Simulation summary

layered LiVO2 (space group R-3m) by r2SCAN → heat of formation -2.55 eV per atom
OsSe2 (space group Pa-3) by rVV10 → heat of formation -0.12 eV per atom; vs measured: formation enthalpy = -120.1 kJ/mol, or -0.4149 eV/atom (cubic, 298 K)
hexacarbonylchromium(0) (space group Pnma) by HSE06+D3 (remark: D3 may have made this false) → heat of formation -0.69 eV per atom
sphalerite-type copper monofluoride by optB88-vdW → heat of formation -0.93 eV per atom
SbTeI (space group C2/m) by revPBE+D3 → heat of formation -0.22 eV per atom; vs measured: formation enthalpy = -55.9 kJ/mol (at 298 K, by electromotive force measurements)
NbIr (space group P4/mmm) by PBE → heat of formation -0.54 eV per atom
Ba6SbB3S12 (space group P2_1/c) by rVV10 → heat of formation -1.52 eV per atom
ZB indium monoarsenide by vdW-DF3-opt2 → heat of formation -0.21 eV per atom; vs measured: formation enthalpy = -57.7 kJ/mol (zincblende, 300 K)
dithallium oxide (space group R-3m) by PBE+D3 → heat of formation -0.58 eV per atom; vs measured: formation enthalpy = -175 kJ/mol (298 K)
CuAs2O4 (space group P42/mbc) by PBE → heat of formation -0.99 eV per atom
löllingite-type ruthenium diarsenide by revPBE+D3 → heat of formation -0.45 eV per atom
RbPb2Br5 (space group I4/mcm) by RPBE → heat of formation -1.15 eV per atom
K3Cr2P3S12 (space group P21/c) by revPBE+D3 (remark: it relaxed far from the starting structure) → heat of formation -0.74 eV per atom
Ti2Ag (space group I4/mmm) by vdW-DF3-opt2 → heat of formation -0.07 eV per atom; vs measured: formation enthalpy = -6.901 kJ/mol (powder, direct synthesis calorimetry)
InPS4 (space group I-4) by PBE → heat of formation -0.38 eV per atom
KYbSiS4 (space group P2_1) by r2SCAN, corrected for spin-orbit coupling → heat of formation -1.51 eV per atom
Sc2Al (space group P6_3/mmc) by LAK → heat of formation -0.37 eV per atom
rock-salt PbSe (space group Fm-3m) by r2SCAN-L → heat of formation -0.68 eV per atom; vs measured: formation enthalpy = -102.9 kJ/mol, or -0.5332 eV/atom (298 K)
ScAu (space group Pm-3m) by AM05 → heat of formation -0.80 eV per atom; vs measured: formation enthalpy = -152 kJ/mol
monoclinic tungsten(IV) oxide by B3LYP → heat of formation -2.09 eV per atom; vs measured: formation enthalpy = -562.8 kJ/mol
orthorhombic perovskite strontium hafnium oxide (space group Pnma) by B3LYP → heat of formation -3.65 eV per atom; vs measured: formation enthalpy = -1784 kJ/mol (298 K, Kubaschewski's thermochemical tables)
CsCl-type LuIr by PBE0 → heat of formation -1.04 eV per atom; vs measured: formation enthalpy = -171 kJ/mol (298 K, high temperature calorimetry)
Sr2ZnSn2OS6 (space group P-421m) by HSE06+D3 → heat of formation -1.40 eV per atom
1T-zirconium(IV) selenide by PBEsol → heat of formation -1.34 eV per atom